Within HSE12s, cubic TaMo (Pm-3m) is found to have an atomic volume of 16.5 A^3/atom. B2 RhAl (Pm-3m) (-2% biaxial strain in the (110) plane) was studied in PBEsol+DMFT, where its largest paramagnetic-state d-shell local moment at long times equals 0.063 Bohr magnetons, its highest instantaneous on-site magnetic moment of the d electrons equals 1.113 Bohr magnetons and its ratio of the quasiparticle effective mass to the band mass equals 1.066. Within DFT-r2SCAN, orthorhombic PbSiGe₂ (Amm2) (-1.6% uniaxial strain along [100]) is found to have an atomic volume of 25.9 A^3/atom. Within TM, monoclinic Ca₃MoO₆ (C2/m) (remark: doubtful: it includes the strain energy of another functional's geometry) is found to have a formation energy per atom of -2.73 eV/atom. cubic MoMnAs (P-43m) (-0.75% uniaxial strain along [110]) was studied in PET-OMat-S (machine-learned potential), where its E(ε) − E(0) equals 0.409 meV atom⁻¹ and its applied uniaxial stress (σ > 0 for tension) equals -1.129 GPa. Within DFT-HSE06, cubic TiTaWCo (F-43m) (remark: without LO-TO splitting) is found to have a highest optical phonon frequency at Γ of 252 1/cm. cubic RhPtAl₂ (Fm-3m) (on the lattice of RhNiAl2) was studied in MACE-MPA-0 (machine-learned potential), where its modulus of rigidity (Hill average) equals 60.91 GPa, its isotropic Young's modulus in the Voigt–Reuss–Hill (VRH) scheme equals 171.0 GPa, its elastic constant C11 equals 320.4 GPa, its elastic constant C12 equals 283.2 GPa, its elastic constant C44 equals 127.1 GPa and its Poisson's ratio from the Hill-averaged bulk and shear moduli equals 0.404. Within GLLB-SC, tetragonal ZrSnSe₂S₂ (P-4) is found to have a mh* (harmonic average over directions) of 1.580 mₑ. Within HSE12s, monoclinic ZrTiSSe₃ (Pm) (+1.5% uniaxial strain along [001], other dimensions held) is found to have a theoretical direct band gap of 0.853 eV. In the lab, unstrained Rb2Cu2TiS4 (P42/mcm) shows an optical gap of 2.19 eV (at an unstated temperature, from optical measurements). Within DFT-HSE06, tetragonal Rb₂Cu₂TiS₄ (P4₂/mcm) (+1% biaxial strain in the (001) plane) is found to have a theoretical band-gap energy of 2.73 eV. cubic CaLi₂Ga (Fm-3m) was studied in DFT-r2SCAN, where its crystal density equals 2.602 g/cm³, its avg. NN distance rNN equals 2.949 Å, its cell parameter a equals 6.809 Å and its ⟨dNN⟩ (Li site, 10-fold coordination) equals 3.040 Å. cubic CoSn (Pm-3m) was studied in DFT (LDA), where its K0 equals 140 GPa.